DFT results

* GaBa2GeN (space group No. 11): r2SCAN+rVV10 volume 26.6 Å³/atom [experimental value: volume 26.90 Å³/atom (diffraction)]
* Ca7SBr12 (space group R-3): r2SCAN+rVV10 volume 31.9 Å³/atom
* Pd3IrCa2Sb4 (space group No. 115): r²SCAN formation energy -0.67 eV/atom
* Zr2FeIr (space group Fm-3m): r²SCAN elastic constant (C11) 265 GPa, elastic constant (C12) 120 GPa, elastic constant (C44) 54.7 GPa